Simulation summary

Crystal	Space group	Case	Functional	Remark	Result	experiment
rhombohedral PbHg2MgTe4	R3m, #160	-	HSE06	-	density 6.282 g/cm³; mean distance to the nearest neighbour 2.864 Å; lattice constant a 4.650 Å; lattice constant c 48.40 Å; mean distance from the Mg site to its 4 nearest neighbours 2.809 Å	-
monoclinic ordered W0.5Mo0.5S0.5Se1.5	P2_1/m, #11	-	HSE06@PBE	-	calculated smallest direct gap 1.707 eV	-
tetragonal Pb4ZnS4Te	I4/m, #87	-	r2SCAN	-	calculated smallest direct gap 1.479 eV	-
rhombohedral MgLa2MnO6	R-3, #148	-	PBEsol	-	formation energy -3.00 eV per atom	-
2H-lead iodide	-	-	rev-vdW-DF2	-	volume 42.4 Å³ per atom	volume 41.79 Å³/atom (diffraction)
AgBC4N4	P-43m	-1.6% uniaxial strain along [001]	HSE06	doubtful	hole mass (harmonic mean over directions) 4.979 m_e	-
C18H10Cl2Sb2O4	P21/c	-	HSE06+D3(BJ)	-	formation energy -0.08 eV per atom	-
hexagonal Y6NiGe2	P-62m, #189	+2% biaxial strain in the (10-10) plane, other dimensions held	HSE06	-	calculated band gap 0.00 eV	-